| Formula | Space group | Functional | Remark | Result | experimental value |
|---|---|---|---|---|---|
| NaBaSb | F-43m | DFT-r2SCAN | - | average κ_L at 300 K 1.595 W/m-K; isotopically pure lattice thermal conductivity κ_pure at 300 K, averaged over x, y and z 1.599 W/m-K | - |
| thallium bismuth telluride | R3m | PET-MAD-S 1.6 (machine-learned potential) | - | average κ_L at 300 K 0.661 W/m-K; κ_L perpendicular to c at 300 K 0.687 W/m-K; phonon thermal conductivity along the c-axis at 300 K 0.610 W/m-K; isotopically pure lattice thermal conductivity κ_pure at 300 K, averaged over x, y and z 0.662 W/m-K | - |
| spinel ZnGa2O4 | Fd-3m | DFT-r2SCAN | - | average κ_L at 300 K 25.79 W/m-K; isotopically pure lattice thermal conductivity κ_pure at 300 K, averaged over x, y and z 26.24 W/m-K | thermal conductivity 22.9 W/(m K) (single crystal, 295 K, 2-omega method) |
| NaGaS2 | P-3m1 | DFT-PBEsol | doubtful: two programs disagree under PBEsol | average κ_L at 300 K 3.149 W/m-K; κ_L perpendicular to c at 300 K 3.612 W/m-K; phonon thermal conductivity along the c-axis at 300 K 2.223 W/m-K; isotopically pure lattice thermal conductivity κ_pure at 300 K, averaged over x, y and z 3.157 W/m-K | - |